Calculated properties

With r2SCAN, we obtain for Al$_{13}$Ti$_3$O$_{21}$ [P-3, trigonal] a largest atomic moment of 0.06 μB, a magnetisation of 0.01 T and a size of the spin polarisation at Fermi level of 1 %.
With r2SCAN, we obtain for Ti$_3$Ta$_5$C$_4$ [R3m, rhombohedral] (remark: the magnetic order is undecided) a largest atomic moment of 0.12 μB, a magnetisation of 0.00 T, a size of the spin polarisation at Fermi level of 0.00 % and a lead of parallel spins over the best other order of -1 meV per magnetic atom.
Calculations on Ti4Ta9V5Ge6C12 [P3m1] with r2SCAN (remark: the magnetic order is undecided) yield a largest atomic moment of 0.54 μB, a magnetisation of 0.07 T, a size of the spin polarisation at Fermi level of 12 % and a lead of parallel spins over the best other order of 1 meV per magnetic atom.
Calculations on Ti$_2$Fe [I4/mcm, tetragonal] with r2SCAN yield a largest atomic moment of 1.90 μB, a magnetisation of 0.17 T and a size of the spin polarisation at Fermi level of 11 %.
With PBEsol, we obtain for La2Ru2Si2O [P-4m2] (remark: the magnetic order is undecided) a largest atomic moment of 0.05 μB, a magnetisation of 0.05 T and a size of the spin polarisation at Fermi level of 9 %.
With r2SCAN, we obtain for Ti$_8$Ga$_4$N [P6$_3$/mmc, hexagonal] a largest atomic moment of 0.49 μB, a magnetisation of 0.00 T, a size of the spin polarisation at Fermi level of 0.00 % and a lead of parallel spins over the best other order of -9 meV per magnetic atom.
With r2SCAN, we obtain for ThCr2Si2-type LaCo$_2$Si$_2$ a largest atomic moment of 0.77 μB, a magnetisation of 0.00 T, a size of the spin polarisation at Fermi level of 0.00 % and a lead of parallel spins over the best other order of -12 meV per magnetic atom.
Calculations on NdMnAsO [P4/nmm] with r2SCAN (remark: 4f moments left out) yield a largest atomic moment of 3.87 μB, a magnetisation of 0.00 T and a lead of parallel spins over the best other order of -486 meV per magnetic atom. Measurements on it find an ordered moment of 3.72 μB (tetragonal ZrCuSiAs type, for Mn, 1.6 K, neutron powder diffraction).
With r2SCAN, we obtain for Hf5CuAl3 [P63/mcm] a largest atomic moment of 0.10 μB, a magnetisation of 0.03 T and a size of the spin polarisation at Fermi level of 4 %.
With r2SCAN, we obtain for Na$_2$TiMn$_2$As$_2$O$_2$ [I4/mmm, tetragonal] a largest atomic moment of 3.72 μB, a magnetisation of 0.00 T and a lead of parallel spins over the best other order of -534.2 meV per magnetic atom.
With r2SCAN+rVV10, we obtain for LaSc$_{26}$Bi$_{13}$ [Amm2, orthorhombic] (remark: the magnetic order is undecided) a largest atomic moment of 0.37 μB, a magnetisation of 0.08 T, a size of the spin polarisation at Fermi level of 15 % and a lead of parallel spins over the best other order of 0.0 meV per magnetic atom.
With r2SCAN, we obtain for Fe$_5$Co$_4$B$_2$ [I4$_1$/amd, tetragonal] (remark: the magnetic order is undecided) a largest atomic moment of 3.10 μB, a magnetisation of 2.12 T, a size of the spin polarisation at Fermi level of 30 % and a lead of parallel spins over the best other order of 1 meV per magnetic atom.
Calculations on MnTiN$_2$ [P4/mmm, tetragonal] with r2SCAN yield a largest atomic moment of 3.32 μB, a magnetisation of 0.00 T, a size of the spin polarisation at Fermi level of 0.00 % and a lead of parallel spins over the best other order of -39 meV per magnetic atom.
With r2SCAN, we obtain for Zn$_2$MnO$_3$ [Pmc2$_1$, orthorhombic] a largest atomic moment of 3.93 μB, a magnetisation of 0.00 T and a lead of parallel spins over the best other order of -90 meV per magnetic atom.
Calculations on Fe6Be2H [Fm-3m] with r2SCAN yield a largest atomic moment of 2.35 μB, a magnetisation of 1.93 T, a size of the spin polarisation at Fermi level of 56 % and a lead of parallel spins over the best other order of 157 meV per magnetic atom.
With r2SCAN, we obtain for Ti$_5$SnN [C2/m, monoclinic] a largest atomic moment of 0.64 μB, a magnetisation of 0.00 T, a size of the spin polarisation at Fermi level of 0.00 % and a lead of parallel spins over the best other order of -13 meV per magnetic atom.
With r2SCAN, we obtain for HfTi$_3$Fe$_4$Sb$_4$ [Pm, monoclinic] a largest atomic moment of 2.24 μB, a magnetisation of 0.00 T, a size of the spin polarisation at Fermi level of 4 % and a lead of parallel spins over the best other order of -53 meV per magnetic atom.
With r2SCAN, we obtain for Fe$_6$Be$_2$N [Fm-3m, cubic] a largest atomic moment of 2.41 μB, a magnetisation of 0.00 T, a size of the spin polarisation at Fermi level of 0.00 % and a lead of parallel spins over the best other order of -16 meV per magnetic atom.
With r2SCAN, we obtain for Ti8Pt5Be11 [Pmm2] (remark: the magnetic order is undecided) a largest atomic moment of 0.59 μB, a magnetisation of 0.00 T, a size of the spin polarisation at Fermi level of 0.00 % and a lead of parallel spins over the best other order of -1.6 meV per magnetic atom.
With r2SCAN, we obtain for Ru2ZnAl [Fm-3m] (remark: the magnetic order is undecided) a largest atomic moment of 0.55 μB, a magnetisation of 0.25 T, a size of the spin polarisation at Fermi level of 31 % and a lead of parallel spins over the best other order of 1 meV per magnetic atom.
Calculations on TiCrB$_3$ [Cmcm, orthorhombic] with r2SCAN yield a largest atomic moment of 1.38 μB, a magnetisation of 0.00 T, a size of the spin polarisation at Fermi level of 0.00 % and a lead of parallel spins over the best other order of -28 meV per magnetic atom.
Calculations on Mn$_2$WAl [Fm-3m, cubic] with r2SCAN yield a largest atomic moment of 3.23 μB, a magnetisation of 1.05 T, a size of the spin polarisation at Fermi level of 4 % and a lead of parallel spins over the best other order of 53 meV per magnetic atom.
With r2SCAN, we obtain for Sr$_3$Mo$_4$O$_{12}$ [Im-3m, cubic] a largest atomic moment of 0.72 μB, a magnetisation of 0.00 T, a size of the spin polarisation at Fermi level of 21 % and a lead of parallel spins over the best other order of 12 meV per magnetic atom.
Calculations on Y5C2Te3 [P-6m2] with r2SCAN+rVV10 (remark: the magnetic order is undecided) yield a largest atomic moment of 0.28 μB, a magnetisation of 0.04 T, a size of the spin polarisation at Fermi level of 39 % and a lead of parallel spins over the best other order of 0.0 meV per magnetic atom.